Sr2MnGa2O6 [R-3m], at 5 GPa by r²SCAN => largest spin moment on one atom 2.980 μB
PbO2 [Fm-3m, No. 225] by LDA => formation energy -1.09 eV per atom [observed: PbO2 (tetragonal, P42/mnm): formation enthalpy = -277 kJ/mol]
RhPt5 [Cmmm, No. 65] by HSE06 (remark: without LO-TO splitting) => highest zone-center phonon frequency 202 cm⁻¹
YAgSeTe [R-3m, No. 166] by r²SCAN => hole mass (harmonic mean over directions) 0.697 m_e
Ta5Mn4Co [P4/mmm, No. 123] by PBEsol => density 14.15 g/cm³, mean distance to the nearest neighbour 2.616 Å, lattice constant a 3.027 Å, lattice constant c 15.15 Å, mean distance from the Ta site to its 8 nearest neighbours 2.623 Å
SrPdNiGa5 [Imm2] by r²SCAN => density of states within about 0.2 eV of the Fermi level 0.270 states/eV per atom
Ti3Co5 [Cmmm, No. 65], +1% [001] uniaxial strain by r²SCAN => density of states within about 0.2 eV of the Fermi level 0.558 states/eV per atom, spin polarisation near the Fermi level 4.52 %, largest spin moment on one atom 1.267 μB
C4S6 [P21/c, No. 14] by LDA => calculated smallest direct gap 1.669 eV
ordered Sn0.5625Si0.4375 [P3m1, No. 156], under 2 GPa pressure by HSEsol => density of states within about 0.4 eV of the Fermi level 0.110 states/eV per atom
BaSrNH [P63mc] by PBEsol => onset of strong absorption (10 per μm) 1.930 eV, reflectance at 589 nm 32.08 %, refractive index at 589 nm 3.350, extinction coefficient at 589 nm 0.899, refractive index at 193 nm 1.356, extinction coefficient at 193 nm 1.091
ordered CdS0.5Se0.5, free-standing 2D crystal by r²SCAN (remark: without LO-TO splitting) => highest zone-center phonon frequency 232 cm⁻¹
Na3Mn2SbO6 [C2/m] by PBEsol => volume 11.6 Å³ per atom [observed: volume = 11.72 Å³/atom (298 K, diffraction)]
Ag2TiS2Te [Cmc21, No. 36] by MS0 => mean electron effective mass 1.23 electron masses
Hf2AuNiCu2In2 [P-4m2, No. 115] by optPBE-vdW => density of states within about 0.2 eV of the Fermi level 0.244 states/eV per atom
In2Ga2GeO8 [C2/m, No. 12], -2% equibiaxial strain in (001) by HSE06@PBE => calculated band gap 3.50 eV
Pd2AuCuSn4 [P-3m1, No. 164] by HSE06 => calculated band gap 0.00 eV
AgGa2PSe2 [I-4m2, No. 119] by HSE06 => calculated band gap 1.33 eV
LaBiAl2O6 [P-3m1, No. 164] by QSGW => calculated smallest direct gap 4.869 eV, median energy of the optical transitions 10.36 eV
Cu3HgTe4 [P-43m, No. 215] by SevenNet-l3i5 (machine-learned potential) (remark: without LO-TO splitting) => highest zone-center phonon frequency 143 cm⁻¹
CsAgO [I4/mmm, No. 139], constrained to the CsAuO lattice by r²SCAN => elastic constant C33 46.87 GPa, elastic constant C44 5.55 GPa, Poisson's ratio (Hill average) 0.335, longitudinal speed of sound in a polycrystal 2.672 km/s, transverse speed of sound in a polycrystal 1.331 km/s, elastic Debye temperature 148.2 K
ZrTiVN3 [P3m1] by r²SCAN => formation energy -1.65 eV per atom
GeFBr [C2/m, No. 12] by optB88-vdW => volume 23.8 Å³ per atom
TiV3C3 [R3m, No. 160] by CHGNet 0.3.0 (machine-learned potential) => volume 10.3 Å³ per atom
Rh8AgAu [P2/m, No. 10] by r²SCAN => density 13.01 g/cm³, mean distance to the nearest neighbour 2.669 Å, lattice constant a 4.718 Å, lattice constant b 2.722 Å, lattice constant c 11.33 Å, β of the conventional cell 98.01 °
Cu2Te3 [R-3m, No. 166] by r2SCAN+D3(BJ) => lattice constant a 3.918 Å, lattice constant c 24.74 Å, density 7.724 g/cm³, mean distance to the nearest neighbour 2.651 Å
MgSn5O6 [P4mm], at 1.5 GPa by HSE06@PBE => calculated smallest direct gap 2.094 eV
C18H14O2S2 [P-1] by SevenNet-l3i5+D3(BJ) (machine-learned potential) => volume 9.8 Å³ per atom [observed: volume = 10.94 Å³/atom (293 K, diffraction)]
VCrPt2 [P4/mmm, No. 123] by HLE17 => calculated band gap 0.00 eV
Mg3Pt2In2 [R-3m, No. 166] by r²SCAN => volume 19.2 Å³ per atom
La2Cu2O5 [Pbam, No. 55], -0.8% equibiaxial strain in (100) by HSE06 => calculated band gap 0.00 eV
MnPtFe4 [Cmmm] by r²SCAN => calculated band gap 0.00 eV
C4H12I4N2 [P-1, No. 2], under 3 GPa pressure by LDA => hole mass (harmonic mean over directions) 1.176 m_e